Crystal, Space group, System, Theory, Remark, Result, measured
FeCo2Ni, P4mm, on the lattice of FeCo2Pd, GGA-PBE, -, calculated band gap 0.00 eV, -
RuCoAl2, "Fm-3m, #225", -, GGA-PBE, -, volume 12.6 Å³/atom, -
TiTaAlC, "P-3m1, #164", +1.5% (0001) biaxial strain, PET-OMat-S (machine-learned potential), -, "energy relative to the unstrained cell 6.371 meV/atom; mean in-plane stress, positive in tension 4.660 GPa", -
NbSnS4, -, free-standing 2D crystal, MACE-MPA-0 (machine-learned potential), -, formation energy -0.62 eV/atom, -
ordered Ga0.5Al0.5P, "P3m1, #156", uniaxial [11-20] strain of +1.5%, PET-OMat-S (machine-learned potential), -, volume 21.0 Å³/atom, -
Sr2Ag5Cd5, "P-6m2, #187", -, GGA-PBE, -, volume 24.0 Å³/atom, -
α-GeSe, -, -, PET-OMAD-S (machine-learned potential), doubtful: it includes the strain energy of another functional's geometry, formation energy -0.22 eV/atom, formation enthalpy = -50.3 kJ/mol (298.15 K)
Sb4Se3SI4, "Pm, #6", uniaxial [100] strain of -2%, PBE+D3(BJ), -, volume 30.0 Å³/atom, -
BaGa2ZrO6, "P4/mmm, #123", -, PW91, -, hole mass (harmonic mean over directions) 1.106 m_e, -
SnO2, "I4_1/amd, #141", keeping the TiO2 lattice, GGA-PBEsol, without LO-TO splitting, highest zone-center phonon 987 cm-1, "unstrained SnO2 (rutile, P42/mnm): highest zone-centre phonon = 779.2 cm⁻¹ (powder, Raman)"
CsSrCl3, "Cm, #8", uniaxial [100] strain of +0.75%, PBE0@PBE, -, calculated band gap 7.18 eV, -
diamond (C), -, +1% (001) biaxial strain, PBEsol+D3(BJ), -, lowest optical phonon at the zone centre (negative if imaginary) 1295 cm⁻¹; mean electronic relative permittivity 5.855; long-wavelength refractive index (mean over directions) 2.420; birefringence (extraordinary less ordinary index) -0.029, "unstrained C (diamond, Fd-3m): electronic permittivity = 5.7, refractive index = 2.4 (293 K); unstrained C (graphite, P63/mmc): size of the birefringence = 0.5 (single crystal)"